Simulation summary

ScAg3As2O8 (C2/m, #12), nitrogen on the oxygen site (site 1 of 3), sublattice concentration 1/16 / MN15 (remark: doubtful: the step to a band edge, which was taken from another method's bands, may not hold here) / theoretical max. energy gap near E_F: 4.164 eV / theoretical energy gap between occupied and unoccupied states: 4.164 eV
NaTl2AlF6 (Fm-3m), neutral Al vacancy, 40-atom cell / DFT-r2SCAN / theoretical max. energy gap near E_F: 2.632 eV / theoretical energy gap between occupied and unoccupied states: 0.736 eV
Ca2SnS4 (Ama2) / DFT-r2SCAN / theoretical max. energy gap near E_F: 3.019 eV / theoretical energy gap between occupied and unoccupied states: 3.019 eV; vs experiment: Ca2SnS4 (orthorhombic): band gap = 2.32 eV
Ga3Al2P2As3 (Cm, #8) / HSEsol / theoretical max. energy gap near E_F: 2.009 eV / theoretical energy gap between occupied and unoccupied states: 2.009 eV
Sr2Bi2O2S3 (C2/m, #12) / DD-RSH-CAM / theoretical max. energy gap near E_F: 2.241 eV / theoretical energy gap between occupied and unoccupied states: 2.241 eV
Ra2ZrSnO6 (Fm-3m, #225), neutral radium antisite on the zirconium site, supercell of 40 atoms / DFT-HSE06 / theoretical max. energy gap near E_F: 4.059 eV / net spin magnetization integrated over the cell: 2 Bohr magnetons / highest spin moment of any atom: 0.416 Bohr magnetons
α-Zn3V2O8, platinum on the vanadium site, sublattice concentration 1/4 / r2SCAN50 / theoretical max. energy gap near E_F: 5.904 eV / theoretical energy gap between occupied and unoccupied states: 5.904 eV / net spin magnetization integrated over the cell: 1 Bohr magnetons / highest spin moment of any atom: 0.440 Bohr magnetons; vs experiment: undoped Zn3V2O8 (Cmce): band gap = 2.96 eV (powder, UV-vis absorption edge with integrating sphere)
brownmillerite Sr2In2O5 (Ima2, #46), aluminum on the indium site (6-fold site), sublattice concentration 1/8 / DFT-HSE06 / theoretical max. energy gap near E_F: 2.747 eV / theoretical energy gap between occupied and unoccupied states: 2.747 eV
Ga5P3Se3 (Pm, #6), sulfur on the selenium site (2-fold site), sublattice concentration 1/9 / DFT-HSE06 / theoretical max. energy gap near E_F: 1.816 eV / theoretical energy gap between occupied and unoccupied states: 1.816 eV
RbNbAsO5Cl (P4/nmm, #129), zirconium on the niobium site, sublattice concentration 1/4 / DFT-HSE06 / theoretical max. energy gap near E_F: 2.810 eV / theoretical energy gap between occupied and unoccupied states: 2.810 eV / net spin magnetization integrated over the cell: 1 Bohr magnetons / highest spin moment of any atom: 0.458 Bohr magnetons
Ba2CdTeO6 (Fm-3m), neutral Cd-on-Ba antisite, 30-atom cell / DFT-HSE06 (remark: doubtful: the cell's symmetry or starting geometry may have kept it from a lower structure) / theoretical max. energy gap near E_F: 2.499 eV / theoretical energy gap between occupied and unoccupied states: 2.499 eV; vs experiment: undoped Ba2CdTeO6 (I4/m): band gap = 3.3 eV (powder, diffuse reflectance)
pyrochlore In2Si2O7, mercury on the indium site, sublattice concentration 1/8 / mBJ / theoretical max. energy gap near E_F: 3.323 eV / theoretical energy gap between occupied and unoccupied states: 0.000 eV
Ca2Sb2O7 (Fd-3m, #227), neutral vacant oxygen site (next to 2 Sb), supercell of 44 atoms / DFT-HSE06 / theoretical max. energy gap near E_F: 1.734 eV / theoretical energy gap between occupied and unoccupied states: 1.734 eV; vs experiment: undoped Ca2Sb2O7 (Imma): band gap = 4.02 eV
Ca5P3H (P6_3/mcm, #193), neutral argon interstitial, supercell of 36 atoms / PBE0 / theoretical max. energy gap near E_F: 2.196 eV / theoretical energy gap between occupied and unoccupied states: 2.196 eV
Rb4CuSi2O7 (P-1, #2), neutral oxygen self-interstitial, supercell of 28 atoms / DFT-HSE06 / theoretical max. energy gap near E_F: 3.733 eV / theoretical energy gap between occupied and unoccupied states: 3.733 eV / net spin magnetization integrated over the cell: 2 Bohr magnetons / highest spin moment of any atom: 0.690 Bohr magnetons
ordered CdS0.25Se0.75 (P3m1, #156), gallium on the cadmium site (site 3 of 8), sublattice concentration 1/24 / vdW-DF-cx (remark: doubtful) / theoretical max. energy gap near E_F: 0.355 eV
ZrSn4S2Se8 (P3m1, #156), tellurium on the selenium site (site 5 of 8), sublattice concentration 1/24 / DFT (LDA) / theoretical max. energy gap near E_F: 0.296 eV / theoretical energy gap between occupied and unoccupied states: 0.296 eV
Rb2Na2ThO4 (C2/m) / r2SCANh / theoretical max. energy gap near E_F: 3.149 eV / theoretical energy gap between occupied and unoccupied states: 3.149 eV
CdI2-type NiO2 / RS-DDH / theoretical max. energy gap near E_F: 2.209 eV / theoretical energy gap between occupied and unoccupied states: 2.209 eV
CuCrO2 (Cmcm, #63) / DD-PBE0 / theoretical max. energy gap near E_F: 2.523 eV / theoretical energy gap between occupied and unoccupied states: 2.523 eV / highest spin moment of any atom: 2.772 Bohr magnetons; vs experiment: CuCrO2 (R-3m): ordered moment = 2.8 μB (single crystal, for Cr, 5 K, neutron diffraction); CuCrO2 (R-3m): band gap = 3.2 eV
ordered Ga0.4Al0.6P (I-4m2, #119), neutral gallium antisite on the aluminum site (site 2 of 2), supercell of 50 atoms / DFT (LDA) / theoretical max. energy gap near E_F: 1.515 eV / theoretical energy gap between occupied and unoccupied states: 1.515 eV
LuOBr, tellurium on the bromine site in a sheet, dopant: Te, 25% / DFT-PBEsol (remark: doubtful) / theoretical max. energy gap near E_F: 0.879 eV
wolframite-type ScTaO4, indium on the scandium site, sublattice concentration 1/8 / DD-r2SCANH / theoretical max. energy gap near E_F: 6.455 eV / theoretical energy gap between occupied and unoccupied states: 6.455 eV
AuAsS4 (P-1) / DD-RSH-CAM / theoretical max. energy gap near E_F: 2.331 eV / theoretical energy gap between occupied and unoccupied states: 2.331 eV
CdCN2 (R-3m, #166) / TPSSh / theoretical max. energy gap near E_F: 3.314 eV / theoretical energy gap between occupied and unoccupied states: 3.314 eV
wurtzite BeO (P6_3mc, #186), silver on the beryllium site, sublattice concentration 1/18 / DFT-HSE06 / theoretical max. energy gap near E_F: 5.752 eV / theoretical energy gap between occupied and unoccupied states: 0.000 eV / net spin magnetization integrated over the cell: 1 Bohr magnetons / highest spin moment of any atom: 0.365 Bohr magnetons; vs experiment: undoped BeO (wurtzite, P63mc): band gap = 10.6 eV
ordered In0.4Al0.6P (Cm, #8), neutral indium antisite on the phosphorus site (site 5 of 5), supercell of 30 atoms / N12 (remark: doubtful: the moment doesn't fit the electron count, so bands are partly filled on this k-mesh) / theoretical max. energy gap near E_F: 0.785 eV / theoretical energy gap between occupied and unoccupied states: 0.000 eV
InGa4Al3As8 (Pm, #6), mercury on the aluminum site (site 1 of 3), sublattice concentration 1/6 / DFT-HSE06 / theoretical max. energy gap near E_F: 0.849 eV / theoretical energy gap between occupied and unoccupied states: 0.000 eV
ordered Ge0.5Si0.5O2 (P222_1, #17) / DFT (LDA) / theoretical max. energy gap near E_F: 4.531 eV / theoretical energy gap between occupied and unoccupied states: 4.531 eV
CsSc2F7 (Cmmm, #65), neutral vacant fluorine site (site 2 of 3), supercell of 30 atoms / DFT-HSE06 / theoretical max. energy gap near E_F: 5.534 eV / theoretical energy gap between occupied and unoccupied states: 1.945 eV / net spin magnetization integrated over the cell: 1 Bohr magnetons / highest spin moment of any atom: 0.119 Bohr magnetons
Sr2PdTeO6 (C2/m, #12), selenium on the tellurium site, dopant: Se, 25% / DFT-r2SCAN / theoretical max. energy gap near E_F: 1.406 eV / theoretical energy gap between occupied and unoccupied states: 1.406 eV
ordered Hf0.5Ti0.5O2 (Pnc2, #30), neutral titanium antisite on the hafnium site, supercell of 24 atoms / DFT-HSE06 / theoretical max. energy gap near E_F: 4.463 eV / theoretical energy gap between occupied and unoccupied states: 4.463 eV; vs experiment: Hf0.5Ti0.5O2 (orthorhombic, Pbcn): optical gap = 3.42 eV (film, annealed, indirect allowed transition, XPS Hf:Ti 0.38:0.62, optical absorption)